Computed values

Calculations on Cs2AgGaCl6 (space group P-3m1, trigonal) with PW91 (remark: doubtful) yield a harmonic average of the effective mass of holes over crystal directions of 4.771 m_e.
Calculations on L11 NiCu with DFT (PBEsol) (remark: doubtful) yield a D(E) averaged from about 0.2 eV below to about 0.2 eV above EF of 0.853 states/eV per atom, a spin polarisation near the Fermi level of -14.00 % and a largest on-site spin moment of 0.116 μ_B.
Calculations on ordered Hf0.5Zr0.5O2 (space group Pmmn, orthorhombic) ((001)-plane biaxial strain: -0.75%) with r2SCAN meta-GGA yield an electron effective mass of 1.03 m_e.
Calculations on Sc2TaSbN4 (space group P-6m2) with PET-MAD-S 1.6 (machine-learned potential) yield a V/N of 11.8 Å³/atom.
With r2SCAN meta-GGA, we obtain for an ultrathin sheet of titanium diselenide (biaxially strained in plane by -2%) a work function Φ of 5.42 eV.
Calculations on Zn3WN4 (space group P2_1, monoclinic) with GLLB-SC yield an electron effective mass of 1.21 m_e.
Calculations on SnMoS4 (space group P-6m2, hexagonal) (pressurized to 0.5 GPa) with r2SCAN+D3(BJ)-ATM yield a calculated direct band gap of 1.213 eV.
With DFT-LDA, we obtain for Ga2AlN3 (space group P3m1, trigonal) ([11-20] axis strained uniaxially by +2.4%) an electron effective mass of 0.23 m_e.
With DFT (PBE), we obtain for LaRu2P2 (space group I4/mmm, tetragonal) a unit-cell parameter a of 4.047 angstrom, a c-axis length of 10.86 angstrom, a crystallographic density Dx of 7.523 g/cm³ and an avg. NN distance rNN of 2.518 angstrom. When it is measured, a = 4.025, c = 10.662 Å (ThCr2Si2-type tetragonal, powder X-ray diffraction).
With DFT (PBEsol), we obtain for an ultrathin sheet of NbSSe an avg. NN distance rNN of 2.499 angstrom, a vertical height h between the lowest and highest atoms of 3.219 angstrom, a unit-cell parameter a of 3.361 angstrom and a mean bond length between the Nb site and its 6 nearest neighbours of 2.523 angstrom.
Calculations on ordered AlP0.5As0.5 (space group R3m, rhombohedral) ((0001)-plane biaxial strain: +1%) with PBE+D3 yield a calculated direct band gap of 2.123 eV.
Calculations on Ti (space group Fm-3m) (+3% biaxial strain in the (110) plane) with DFT (PBEsol) yield a D(E) averaged from about 0.2 eV below to about 0.2 eV above EF of 1.716 states/eV per atom, a mean magnitude of the group velocity on the Fermi surface of 3.391 10⁵ m/s, a total energy per atom referenced to zero strain of 14.65 meV per atom and an average in-plane normal stress (+ tensile, − compressive) of 5.241 GPa.
With DFT-LDA, we obtain for FeMn7C2 (space group P4/mmm, tetragonal) (remark: doubtful) a crystallographic density Dx of 7.862 g/cm³, an avg. NN distance rNN of 1.978 angstrom, a unit-cell parameter a of 5.187 angstrom, a c-axis length of 3.645 angstrom and a mean bond length between the Fe site and its 2 nearest neighbours of 1.823 angstrom.
Calculations on ordered Sn0.5Ge0.5S (space group R-3m, rhombohedral) with SevenNet-l3i5 (machine-learned potential) yield a C44 of 43.86 GPa.
With AM05, we obtain for KMgSb (space group P4/nmm, tetragonal) a calculated bandgap of 1.37 eV.
Calculations on Sn2O (space group I4_1/amd, tetragonal) (cell parameters taken from Sn2N) with DFT (PBEsol) yield a D(E) averaged from about 0.2 eV below to about 0.2 eV above EF of 0.263 states/eV per atom.